{"compound": "orthorhombic RuCoNi2", "space_group": "Imm2, No. 44", "method": "DFT (r2SCAN)", "electronic density of states near the Fermi level (within about 0.2 eV) [states/eV per atom]": 0.884, "average Fermi velocity [10⁵ m/s]": 3.050, "spin polarization around the Fermi energy [%]": -53.10, "largest local magnetic moment (spin contribution) [Bohr magnetons]": 1.914}
{"compound": "triclinic C34H42N6NiS4", "space_group": "P-1, No. 2", "method": "HSE06+D3(BJ)", "computed electronic band gap [eV]": 1.29}
{"compound": "cubic LiNbIrIn", "space_group": "F-43m, No. 216", "method": "DFT (PBEsol)", "remark": "without LO-TO splitting", "top zone-centre optical mode [cm^-1]": 414}
{"compound": "hexagonal MnMoP2", "space_group": "P63/mmc, No. 194", "method": "hybrid DFT (HSE06)", "remark": "doubtful", "lowest optical phonon frequency at Γ (imaginary shown as negative) [cm^-1]": 77.27}
{"compound": "Ca2Au4Zn3Ga", "space_group": "P-4m2", "system": "-4.5% uniaxial strain along [110]", "method": "DFT (r2SCAN)", "mean strain normal to the load axis [%]": 1.639}
{"compound": "orthorhombic Cu3AgO4", "space_group": "Pmmm, No. 47", "method": "PBEsol+DMFT", "maximum long-time d-shell magnetic moment in the paramagnetic phase [Bohr magnetons]": 0.880, "maximum instantaneous local moment of a d shell [Bohr magnetons]": 0.964}
{"compound": "Zr4PtCu", "space_group": "I422", "system": "-2% biaxial strain in the (100) plane", "method": "WC", "electronic density of states near the Fermi level (within about 0.2 eV) [states/eV per atom]": 1.136}
{"compound": "K3Ag2AuAs2", "space_group": "C2/m", "system": "+1.2% biaxial strain in the (001) plane", "method": "PET-OMat-S (machine-learned potential)", "average volume per atom [Å^3/atom]": 29.4}
{"compound": "MoCo2Cu", "space_group": "I4/mmm", "method": "DFT (PBEsol)", "average volume per atom [Å^3/atom]": 11.5}
{"compound": "LaSiO", "space_group": "R-3m", "method": "PBEsol+D3", "formation energy from the elements [eV per atom]": -2.21}
{"compound": "monoclinic C28H18N2O2", "space_group": "P21/c, No. 14", "lab value": "volume = 9.75 Å³/atom (296 K, diffraction)", "method": "r2SCAN+D3(BJ)", "average volume per atom [Å^3/atom]": 9.2}
{"compound": "Mn2Ir2Co2GaSi", "space_group": "P-4m2", "method": "HISS", "average volume per atom [Å^3/atom]": 13.0}
{"compound": "monoclinic Bi6S2Te7", "space_group": "C2/m, No. 12", "system": "-1.5% (100) biaxial strain", "method": "r2SCAN+D3(BJ)", "strain energy [meV/atom]": 3.534, "mean in-plane stress σ_∥ (positive = tensile) [GPa]": -1.117}
{"compound": "BaSr3O8", "space_group": "Fmmm", "system": "-2% uniaxial strain along [001]", "method": "evGW0@PBEsol", "computed min. direct gap [eV]": 5.235}
{"compound": "trigonal GaAl4BP6", "space_group": "P3m1, No. 156", "method": "PET-OMAD-S (machine-learned potential)", "bulk modulus B [GPa]": 88}
{"compound": "tetragonal Cd8S3Se4Te", "space_group": "P4/mmm, No. 123", "method": "hybrid DFT (HSE06)", "remark": "doubtful: it includes the strain energy of another functional's geometry", "formation energy from the elements [eV per atom]": -0.55}